Computed values

According to rev-vdW-DF2, Tl2CN2 in C2/m has a volume of 21 Å³/atom.
According to DFT (r2SCAN), ω-Zr has a volume of 23 Å³/atom. As measured, Zr (Im-3m) has a volume of 23.72 Å³/atom (diffraction).
According to vdW-DF-cx, CaCl2 in Fm-3m has a volume of 24 Å³/atom. In the lab, CaCl2 (Pnnm) shows a volume of 28.09 Å³/atom (diffraction).
At the r2SCAN+U level, NaCrO2(SO4) in C2/m shows a volume of 13 Å³/atom.